Compound	Symmetry	Method	Remark	Static k value	measured
orthorhombic Cd3S2Te	Cmc2_1	GGA-PBEsol	doubtful	10.7	-
Hf3SeS5	P31m	PBE+D3(BJ)	-	31.8	-
TeZn	-	GGA-PBEsol	doubtful	11.5	static permittivity 9.7 (zincblende, 300 K)
cubic Rb8SSe3	Pm-3m	GGA-PBE	-	6.5	-
rhombohedral Ga3InO6	R3	GGA-PBEsol	-	15.0	-
tetragonal Ac4Br3ClO4	I4mm	r2SCAN meta-GGA	-	13.3	-
orthorhombic HfO4Zr	Pban	GGA-PBEsol	doubtful	58.9	Hf0.5Zr0.5O2 (alloy): static permittivity 61 (10 nm film, 1 kHz, zero bias, oxygen-deficient (0.1 s ozone dose), mixed orthorhombic/tetragonal, small-signal capacitance)
KPt2Se3	R-3m	GGA-PBEsol	doubtful	12.7	-
cubic AgBr	F-43m	r2SCAN meta-GGA	-	6.4	AgBr (bromirite, Fm-3m): static permittivity 12.4
monoclinic HfO4Ti	P2/c	GGA-PBE	-	25.7	HfO4Ti (alloy, Pbcn): static permittivity 33 (293 K, dielectric measurement at 1 kHz)
ScInGaN3	P3m1	GGA-PBEsol	-	47.0	-
MgZn4S4O	Imm2	GGA-PBEsol	-	9.1	-
ZrSiC2	P63mc	GGA-PBEsol	doubtful	26.3	-
tetragonal AlGaN2	P4/mmm	GGA-PBEsol	-	30.5	-
orthorhombic Al5As3GaP3	Pmm2	GGA-PBE	-	11.5	-
rock-salt HRb	-	GGA-PBEsol	-	8.4	-
cubic O6SnSr2Ti	Fm-3m	DFT-LDA	-	45.8	-
M'-LuTaO4	P2/c	r2SCAN meta-GGA	-	18.1	static permittivity 16.2 (M'-type fergusonite, P2/a, ceramic, 300 K, infrared reflectivity fit)
cubic S3SeSr4	Pm-3m	DFT-LDA	-	11.6	-
α-CdIn2Se4	-	GGA-PBEsol	doubtful	11.8	-
rhombohedral O3ScY	R3c	DFT-LDA	-	17.4	O3ScY (amorphous): static permittivity 17 (film)
triclinic Be2Cd3Te6Zn	P1	GGA-PBEsol	-	11.0	-
gamma-N5P3	Imm2	GGA-PBEsol	-	10.3	N5P3 (amorphous): static permittivity 4.4 (film, 298 K, plasma-deposited, independent of frequency)
orthorhombic O4SiSn	Cmmm	GGA-PBEsol	-	12.8	-
PbSO3	P21/m	GGA-PBE	-	44.8	PbSO3 (phase not stated): static permittivity 17.9
monoclinic AlGaInO6Sc	Cm	GGA-PBE	-	13.6	-
monoclinic AlAs2Ga3P2	Pm	GGA-PBEsol	doubtful	13.4	-
ZnAl2O4 spinel	Fd-3m	GGA-PBEsol	-	8.8	static permittivity 8.5 (spinel, ceramic, microwave frequency)
rhombohedral O3TlV	R-3	GGA-PBEsol	-	7.9	-
MgZn4S3O2	Imm2	r2SCAN meta-GGA	-	9.4	-
cubic Li2Te4Zn3	P-43m	GGA-PBEsol	-	10.7	-
Al2SbAs	Pmn21	GGA-PBEsol	doubtful	12.8	-